We ran MACE-MPA-0 (a learned potential that was trained on PBE), at its own relaxed structure and not DFT's on rocksalt europium monoxide and found that its volume is 16.4 Å^3/atom. Experimentally, EuO (Fm-3m) has a volume of 17.01 Å³/atom (diffraction). When LaCu₂ in #191 is calculated with r²SCANh, the volume is 20.8 Å^3/atom. Experiment gives LaCu2 (P6/mmm) a volume of 20.76 Å³/atom (diffraction). We ran optB88-vdW on cubic perovskite thallium manganese chloride in #221 and found that its volume is 24.8 Å^3/atom. When B19 TiPt is calculated with revPBE+D3, the volume is 14.8 Å^3/atom. Experiment gives TiPt (Pm-3m) a volume of 16.26 Å³/atom (diffraction). When tetragonal barium carbide is calculated with vdW-DF3-opt2, the volume is 22.4 Å^3/atom. When tetragonal KN3 in I4/mcm is calculated with r²SCAN+D3, the volume is 15.9 Å^3/atom. In experiments on it, the volume is 16.62 Å³/atom (diffraction). We ran optB88-vdW on Sm₂Mn₃Sb₄S₁₂ in #12 and found that its volume is 22.0 Å^3/atom. Experimentally, it has a volume of 22.05 Å³/atom (293 K, diffraction). We ran DFT-r2SCAN on YNiGe₃ in #65 and found that its volume is 17.9 Å^3/atom. When FeB-type LaSi in Pnma is calculated with LAK, the volume is 26.6 Å^3/atom. Experiment gives it a volume of 25.16 Å³/atom (diffraction). We ran revPBE+D3 on Bi3(TeO6)(BO3) in P63 and found that its volume is 14.1 Å^3/atom. Experimentally, it has a volume of 13.97 Å³/atom (293 K, diffraction). When L10 titanium aluminide is calculated with HSEsol, the volume is 15.9 Å^3/atom. When BaNd₂Ti₃O₁₀ in #11 is calculated with r²SCAN+rVV10 (remark: it relaxed far from the starting structure), the volume is 13.0 Å^3/atom. As measured, it has a volume of 12.99 Å³/atom (diffraction). We ran SCAN on Bi₃O₄Cl in #15 and found that its volume is 18.8 Å^3/atom. When it is measured, the volume is 18.66 Å³/atom (293 K, diffraction). We ran DFT-PBEsol on Ba₂GaSe₄ in #14 and found that its volume is 29.7 Å^3/atom. We ran DFT-PBEsol on FeAl2O4 in Fd-3m and found that its volume is 9.6 Å^3/atom. Measurements on FeAl2O4 (Fd-3m) find a volume of 9.69 Å³/atom (diffraction). We ran DFT-PBE on chalcopyrite cadmium germanium phosphide and found that its volume is 23.1 Å^3/atom. Experiment gives it a volume of 22.15 Å³/atom (diffraction). When Cs3Sb2I9 in P-3m1 is calculated with HSEsol, the volume is 44.9 Å^3/atom. In the lab, it shows a volume of 46.04 Å³/atom (diffraction). When WOF₄ (tungsten oxytetrafluoride) in #2 is calculated with PBE+D3 (remark: D3 may have made this false), the volume is 15.5 Å^3/atom. In experiments on WOF4 (C2/m), the volume is 14.86 Å³/atom (diffraction). We ran AM05 on Ba₆Al₄(B₆O₁₃)(B₆O₁₄)(BO₃)₂ in #2 and found that its volume is 12.7 Å^3/atom. Experimentally, it has a volume of 12.44 Å³/atom (290 K, diffraction). We ran DFT-PBE on LaCuOS (lanthanum copper oxysulfide) in #129 and found that its volume is 17.1 Å^3/atom. Measurements on LaCuOS (P4/nmm) find a volume of 17.00 Å³/atom (diffraction). We ran HSE06+D3 on cubic Laves phase lanthanum dialuminide in #227 and found that its volume is 21.2 Å^3/atom. When ErCl3 in C2/m is calculated with BEEF-vdW, the volume is 31.9 Å^3/atom. We ran optB86b-vdW on Pd₂ZrGa in #225 and found that its volume is 16.5 Å^3/atom. When ZnCo2O4 in Fd-3m is calculated with vdW-DF3-opt2, the volume is 9.5 Å^3/atom.